First-principles data

Calculations on AlB4Sb3As2 (space group R3m) with MS-B86bl (remark: doubtful: the cell's symmetry or starting geometry may have kept it from a lower structure) yield a density of states within about 0.2 eV of the Fermi level of 0.268 states/eV per atom.
With HSE06+D3(BJ), we obtain for Ga2Sc2Se3Te3 (space group P2/m) a density of states within about 0.2 eV of the Fermi level of 0.124 states/eV per atom.
With DFT-PBEsol, we obtain for tetragonal Cd2Mg2S3Se (space group P4/mmm, no. 123) a density of states within about 0.2 eV of the Fermi level of 0.033 states/eV per atom.
Calculations on tetragonal TiSi (space group P4/mmm, no. 123) with rev-vdW-DF2 yield a density of states within about 0.2 eV of the Fermi level of 0.562 states/eV per atom.
Calculations on tetragonal Sn2FeSrGe (space group I4mm, no. 107) with r2SCAN+rVV10 yield a density of states within about 0.2 eV of the Fermi level of 0.568 states/eV per atom, a spin polarisation near the Fermi level of -44.33 % and a largest spin moment on one atom of 2.206 μB.
Calculations on face-centered cubic Pd with LAK yield a density of states within about 0.2 eV of the Fermi level of 2.348 states/eV per atom and a mean Fermi velocity of 2.578 10⁵ m/s.
Calculations on orthorhombic Al4Cu2Ir (space group Cmmm, no. 65) with DFT-HSE06 yield a density of states within about 0.2 eV of the Fermi level of 0.195 states/eV per atom, a shear modulus (Hill average) of 90.29 GPa, a Young's modulus (Hill average) of 223.8 GPa, a Poisson's ratio (Hill average) of 0.240, a longitudinal speed of sound in a polycrystal of 6.129 km/s and a transverse speed of sound in a polycrystal of 3.586 km/s.
Calculations on rhombohedral NiCo3Ru (space group R3m, no. 160) with DFT-PBEsol yield a density of states within about 0.2 eV of the Fermi level of 1.277 states/eV per atom, a spin polarisation near the Fermi level of -36.82 % and a largest spin moment on one atom of 1.658 μB.
Calculations on CuAl2-type Sn2Fe (-2.4% biaxial strain in the (001) plane, other dimensions held) with DFT-PBEsol yield a density of states within about 0.2 eV of the Fermi level of 0.531 states/eV per atom, a spin polarisation near the Fermi level of -38.00 %, a largest spin moment on one atom of 1.411 μB, an energy relative to the unstrained cell of 18.37 meV/atom and a mean in-plane stress, positive in tension of -7.082 GPa. Experiment gives unstrained Sn2Fe (I4/mcm) an ordered moment of 1.7 μB (for Fe, 5 K, magnetic structure in MAGNDATA).
Calculations on cubic CuPd7 (space group Fm-3m, no. 225) with DFT (LDA) yield a density of states within about 0.2 eV of the Fermi level of 1.577 states/eV per atom, a shear modulus (Hill average) of 61.72 GPa, a Young's modulus (Hill average) of 169.8 GPa, an elastic constant C11 of 272.4 GPa, an elastic constant C12 of 205.3 GPa and an elastic constant C44 of 92.72 GPa.
Calculations on IrRhGe4 (space group P4/mmm) (on the lattice of IrRhSn4) with SCAN yield a density of states within about 0.2 eV of the Fermi level of 0.463 states/eV per atom.
With DFT (LDA), we obtain for rhombohedral Fe3VTa2 (space group R-3m, no. 166) (spins parallel) a density of states within about 0.2 eV of the Fermi level of 1.470 states/eV per atom, a spin polarisation near the Fermi level of -10.77 % and a largest spin moment on one atom of 0.340 μB.